Simulation summary

bcc iron in Im-3m, cubic | PBEsol | net magnetic moment μ 2.1 μB per atom [experiment: saturation moment per atom = 2.22 μB (bulk)]
RuNiAl2 in P4/mmm, tetragonal, uniaxially strained by +3.6% along [001] | LDA | volume per atom 12 Å3/atom
PbCdSe2 in P4mm | LDA | volume per atom 26 Å3/atom
Sc3AlO6 in R3 | SevenNet-l3i5 (machine-learned potential) | Hill shear modulus 83.72 GPa | E_Hill 217.0 GPa | c11 318.6 GPa | c12 151.6 GPa | c13 107.8 GPa | c33 249.8 GPa
In2AlAs2Sb in Imm2, orthorhombic, uniaxially strained by +2% along [001] | PBEsol+D3(BJ) (remark: doubtful: the gap is so narrow that the bands may be crossed or inverted) | calculated minimum direct energy gap 0.022 eV
NiCuAl in F-43m, cubic, keeping the RuCuAl lattice | LDA | electronic density of states near the Fermi level (within about 0.2 eV) 0.545 states/eV per atom | average Fermi velocity 7.060 10⁵ m/s | maximum local spin moment 0.000 μ_B
Ba2ZrTiO6 in P4/mmm | r2SCAN (remark: doubtful: it includes the strain energy of another functional's geometry) | ΔH_f -3.5 eV atom⁻¹
trigonal Se in P3221, -0.5% biaxial strain in the (0001) plane | vdW-DF-cx | volume per atom 25 Å3/atom [experiment: unstrained Se (P3121): volume = 26.10 Å³/atom (diffraction)]
disilicon carbide (Si2C) in P-3m1, trigonal | LDA | electronic density of states near the Fermi level (within about 0.2 eV) 0.184 states/eV per atom
ZnTe in P63mc | PBEsol | volume per atom 28 Å3/atom [experiment: ZnTe (F-43m): volume = 28.08 Å³/atom (diffraction)]
Hf3ZrO8 in Pmm2, orthorhombic | LAK | calculated bandgap 5.1 eV
Li2TiMoO6 in R3, rhombohedral | PBE | volume per atom 10 Å3/atom
Cd3Zn3STe5 in P3m1 | r2SCAN | m_e* 0.13 mₑ
rhombohedral AgBiSe2 in R-3m | r2SCAN | volume per atom 25 Å3/atom [experiment: volume = 24.77 Å³/atom (diffraction)]
InGaS2, nanosheet, biaxial in-plane strain ε = -1.5% | HSE06@PBE | calculated minimum direct energy gap 3.336 eV
Ga8TeSe7 in P3m1, -1.6% biaxial strain in the (0001) plane | PBEsol+D3 | m_e* 0.11 mₑ
otavite (cadmium carbonate), +4.5% equibiaxial strain in (0001) | RPBE | hole eff. mass (directional harmonic avg.) 2.101 mₑ | elastic strain energy 21.14 meV/atom | average in-plane stress (tensile positive) 5.884 GPa
Mg2Zn3O5 in R3m, rhombohedral, +0.8% equibiaxial strain in (0001) | PET-OMat-S (machine-learned potential) | volume per atom 12 Å3/atom
Mg7Ta in Fm-3m, cubic | r2SCAN+rVV10 (remark: doubtful: it includes the strain energy of another functional's geometry) | ΔH_f 0.2 eV atom⁻¹
cubic perovskite barium titanate, +0.75% equibiaxial strain in (110) | PBEsol | volume per atom 13 Å3/atom [experiment: unstrained BaTiO3 (Pm-3m): volume = 13.61 Å³/atom (diffraction)]
RuNbO4 in Cmmm, orthorhombic, uniaxially strained by -1.2% along [010] | MACE-MPA-0 (machine-learned potential) | elastic strain energy 1.231 meV/atom | σ (uniaxial, tension positive) -2.820 GPa
WMoS4 in R3m, rhombohedral, uniaxially strained by +3% along [11-20], zero transverse strain | PBE+D3(BJ) | hole eff. mass (directional harmonic avg.) 0.619 mₑ | elastic strain energy 10.54 meV/atom | σ (uniaxial, tension positive) 6.509 GPa
ZrTiTa2Si4 in Pmm2, orthorhombic | r2SCAN | ΔH_f -0.4 eV atom⁻¹
Sb3In2GaSe6Te3, sheet | PW91 (remark: doubtful) | electron affinity (EA) 4.3 eV